Calculated properties

Hf$_{2}$CrN$_{3}$ (hafnium chromium nitride) [No. 164], +4.5% biaxial strain in the (0001) plane by PBE+rVV10L -> net moment 0.21 μB per atom
ScB$_{2}$N$_{3}$ [No. 38], on the lattice of AlB2N3 by GLLB-SC -> calculated smallest direct gap 3.231 eV
VTaO$_{4}$ (vanadium tantalum oxide) [No. 115] by PBE -> largest spin moment on one atom 1.833 μB
WReSe$_{4}$ (tungsten rhenium selenide) [No. 187] by optB88-vdW -> density of states within about 0.2 eV of the Fermi level 0.633 states/eV per atom
zinc-blende AlP [F-43m], +2% biaxial strain in the (111) plane by PBEsol -> energy relative to the unstrained cell 9.132 meV/atom, mean in-plane stress, positive in tension 3.537 GPa
hafnium oxide [No. 61] by PBE -> volume 11.7 Å³ per atom [experiment: volume 11.04 Å³/atom (diffraction)]
Au-Pd-Ag compound Au$_{2}$PdAg [No. 216], on the lattice of Au2NiAg by optB88-vdW -> density of states within about 0.2 eV of the Fermi level 0.278 states/eV per atom, mean Fermi velocity 9.749 10⁵ m/s
TiSSe [No. 10] by PBE+D3(BJ) -> density of states within about 0.2 eV of the Fermi level 0.244 states/eV per atom
Ba$_{3}$SeTe$_{2}$ [No. 156], P3m1 order with 31% unlike pairs by PBEsol -> volume 39.6 Å³ per atom
NaCl-type thallium iodide by AM05 -> shear modulus (Hill average) 7.32 GPa, Young's modulus (Hill average) 19.36 GPa, elastic constant C11 44.94 GPa, elastic constant C12 4.74 GPa, elastic constant C44 3.13 GPa
CdZnS$_{2}$ (cadmium zinc sulfide) [No. 156] by WC -> hole mass (harmonic mean over directions) 0.359 m_e
Ga$_{2}$PAs [No. 31], +2% biaxial strain in the (001) plane, other dimensions held by PBEsol (remark: doubtful) -> static permittivity 15.1
akimotoite (MgSiO3) [R-3], at 2.5 GPa by r2SCAN -> lattice constant a 4.715 Å, lattice constant c 13.47 Å, density 3.857 g/cm³, mean distance to the nearest neighbour 1.804 Å [experiment: MgSiO3 (R-3) at ambient pressure: a = 4.729, c = 13.561 Å (single crystal, single-crystal X-ray diffraction); MgSiO3 (akimotoite, R-3) at ambient pressure: density 3.8 g/cm³]
Ta-Ag compound TaAg [No. 65] by EAM (force field) -> lowest optical phonon at the zone centre (negative if imaginary) 44.81 cm⁻¹
Sc$_{2}$In$_{2}$AlN$_{5}$ (scandium indium aluminum nitride) [No. 160], -0.75% uniaxial strain along [0001] by PBEsol -> mean electron mass 0.41 electron masses
Ge$_{5}$S$_{2}$SeTe$_{2}$ [No. 107] by MACE-MPA-0 (machine-learned potential) (remark: without LO-TO splitting) -> top optical phonon 257 cm⁻¹
Na$_{4}$Fe$_{3}$ZnAs$_{4}$ (sodium iron zinc arsenide) [No. 25], +1% uniaxial strain along [100] by WC -> calculated band gap 0.00 eV
B20 cobalt monosilicide [No. 198], +1% biaxial strain in the (111) plane by GFN1-xTB (tight binding) -> lowest optical phonon at the zone centre (negative if imaginary) 161.0 cm⁻¹
Sr$_{2}$MnCu$_{2}$O$_{5}$ (strontium manganese copper oxide) [No. 65] by PBE+U -> energy of formation -1.99 eV per atom
PdPt$_{3}$GeSi$_{3}$ [No. 6] by LDA -> volume 14.9 Å³ per atom
ReW$_{3}$Se$_{8}$ [No. 25] by PBE+D3(BJ) -> energy of formation -0.44 eV per atom
Ti$_{4}$W$_{3}$IrSi$_{8}$ (titanium tungsten iridium silicide) [No. 6], at 8 GPa by PBE -> calculated band gap 0.00 eV
NaCrSe2 [R-3m] by WC -> largest spin moment on one atom 2.862 μB [experiment: ordered moment 2.3 μB (for Cr, neutron diffraction)]
LiNbO3-type MgTiO3 [R3c] by PBEsol -> lowest optical phonon at the zone centre (negative if imaginary) 239.5 cm⁻¹
lead iron tantalate [No. 123], +1% biaxial strain in the (100) plane by PBE -> net moment 0.42 μB per atom
TaSTe, ultrathin sheet, +1% biaxial strain in its plane by PBE (remark: doubtful) -> work function 4.15 eV
HfNbTi$_{2}$O$_{8}$ (hafnium niobium titanium oxide) [No. 8], -0.8% biaxial strain in the (100) plane by PBEsol -> longest distance from Hf to its first shell of neighbours 2.239 Å, strain normal to the (100) plane 0.989 %
Rb2AgInF6 [Fm-3m] by HSE06@PBE -> calculated smallest direct gap 3.602 eV
OsRu$_{3}$As$_{8}$ (osmium ruthenium arsenide) [No. 12] by PBE -> hole mass (harmonic mean over directions) 0.308 m_e
RuNiSi$_{2}$ (ruthenium nickel silicide) [No. 31] by PBE -> volume 13.1 Å³ per atom
TiSi$_{2}$O$_{6}$ [No. 21], -1.5% biaxial strain in the (100) plane by PET-MAD-S 1.6 (machine-learned potential) -> energy relative to the unstrained cell 3.369 meV/atom, mean in-plane stress, positive in tension -2.244 GPa
In5GaTe6, sheet by HSE06@PBE -> electron affinity 3.53 eV